Simulation summary

PBE predicts that KBaB5O9 (space group P21/c) has a calculated Eg^dir of 5.04 eV. BEEF-vdW predicts that the Ca-Mg-Bi compound CaMg2Bi2 (space group P-3m1) has a calculated Eg^dir of 0.47 eV. As measured, Sn2P2Se6 (P21/c) has a band gap of 1.73 eV (single crystal). r²SCAN0 predicts that Sn2P2Se6 (space group P21/c) (on the r2SCAN+rVV10 structure) has a calculated Eg^dir of 2.69 eV. In the lab, AgSbO3 (Fd-3m) shows a band gap of 2.3 eV (powder, spectroscopic ellipsometry). r²SCANh predicts that pyrochlore silver antimonate (single point on the r2SCAN geometry) has a calculated Eg^dir of 1.84 eV. In the lab, BaCu2GeS4 (P3121) shows a band gap of 2.49 eV (UV-vis diffuse reflectance). DD-RSH-CAM with spin-orbit coupling gives BaCu2GeS4 (space group P3121) (single point on the r2SCAN geometry) a calculated Eg^dir of 3.13 eV. G0W0 from r²SCAN predicts that cadmium stannate (space group Pbam) (single point on the r2SCAN geometry) has a calculated Eg^dir of 2.20 eV. PBE0 gives Ruddlesden-Popper Ba2ZrS4 (geometry: r2SCAN-rVV10) a calculated Eg^dir of 2.18 eV. In the lab, ThOS (P4/nmm) shows a band gap of 2.22 eV (single crystal, single-crystal optical absorption). PBEsol predicts that thorium oxysulfide (space group P4/nmm) has a calculated Eg^dir of 0.92 eV. HSE06+D3 predicts that mercuric fluoride (space group Fm-3m) has a calculated Eg^dir of 2.90 eV. HSE06 predicts that Pb2NbO2(SeO3)2Cl (space group P21) (single point on the r2SCAN geometry) has a calculated Eg^dir of 3.75 eV. HSE06+D3 predicts that cobalt monoboride (space group Pnma) has a calculated Eg^dir of 0.07 eV. PBE0 gives triclinic CuWO4 (space group P-1) (on the r2SCAN structure) a calculated Eg^dir of 4.36 eV. LAK gives the rubidium silver vanadium sulfide Rb2AgVS4 (space group Fddd) a calculated Eg^dir of 1.79 eV. Measurements on Mg3Al2Si3O12 (Ia-3d) find a band gap of 8.7 eV (pyrope, 300 K, normal-incidence specular reflectance). G0W0 from HSE06 gives Mg3Al2Si3O12 (space group Ia-3d) (on the r2SCAN structure) a calculated Eg^dir of 9.09 eV. vdW-DF2 gives Nd10OSe14 (space group I41/acd) (remark: 4f levels left out) a calculated Eg^dir of 1.49 eV. HLE17 predicts that sodium telluride (space group Fm-3m) (geometry: r2SCAN-rVV10) has a calculated Eg^dir of 3.17 eV. Experimentally, PtS (P42/mmc) has a band gap of 1.4 eV (powder, diffuse reflectance). PBE0 gives PtS (space group P42/mmc) (on the r2SCAN structure) a calculated Eg^dir of 2.48 eV. Experimentally, Li2In2SiS6 (Cc) has an optical gap of 3.61 eV (at an unstated temperature). r²SCAN+rVV10 gives Li2In2SiS6 (space group Cc) a calculated Eg^dir of 2.60 eV. r²SCAN0 gives Na2CdGe2S6 (space group Cc) a calculated Eg^dir of 4.49 eV. G0W0 from PBE predicts that the sodium indium selenide NaInSe2 (space group R-3m) (single point on the r2SCAN geometry) has a calculated Eg^dir of 2.18 eV. PBE gives GaCl3 (space group C2/m) a calculated Eg^dir of 4.19 eV. Experimentally, TlHgCl3 (Pnma) has a band gap of 2.74 eV (single crystal, 292 K, optical absorption edge). PBE0 predicts that TlHgCl3 (space group Pnma) (on the r2SCAN+rVV10 structure) has a calculated Eg^dir of 4.16 eV. In experiments on K3Cu3Th2S7 (Cmcm), the optical gap is 2.49 eV (at an unstated temperature, by optical spectroscopy). B3LYP gives the potassium copper thorium sulfide K3Cu3Th2S7 (space group Cmcm) a calculated Eg^dir of 2.90 eV. r2SCAN predicts that beryllium sulfate (space group I-4) has a calculated Eg^dir of 8.08 eV. Measurements on Sr5Nb4O15 (P-3c1) find an optical gap of 4.04 eV (at an unstated temperature, from the onset of diffuse reflectance, on a powder). r²SCANh predicts that Sr5Nb4O15 (space group P-3c1) has a calculated Eg^dir of 4.29 eV. r²SCAN0 predicts that Zn2Te3O8 (space group C2/c) has a calculated Eg^dir of 5.91 eV. In experiments on Cu2ZnGeSe4 (I-4), the band gap is 1.38 eV (powder, diffuse reflectance). B3LYP gives Cu2ZnGeSe4 (space group I-4) a calculated Eg^dir of 1.17 eV. Experimentally, Nb3Se5Cl7 (P21/m) has a band gap of 1.49 eV (monoclinic, 300 K). G0W0 from r²SCAN, plus r²SCAN's shift by spin-orbit coupling predicts that Nb3Se5Cl7 (space group P21/m) (geometry: r2SCAN-rVV10) has a calculated Eg^dir of 2.29 eV. Experiment gives AgAlS2 (I-42d) a band gap of 3.13 eV (single crystal, room-temperature gap). HISS predicts that chalcopyrite silver aluminium sulfide (single point on the r2SCAN geometry) has a calculated Eg^dir of 3.74 eV. RPBE predicts that NaVSi2O6 (space group C2/c) has a calculated Eg^dir of 0.34 eV. When AgInO2 (R-3m) is measured, the smallest direct gap is 3.0 eV (3-layer polytype, powder, diffuse reflectance). HSE06+D3 predicts that delafossite silver indium oxide has a calculated Eg^dir of 2.64 eV. HISS predicts that K3Ta2AsSe11 (space group Cc) (geometry: r2SCAN-rVV10) has a calculated Eg^dir of 2.32 eV.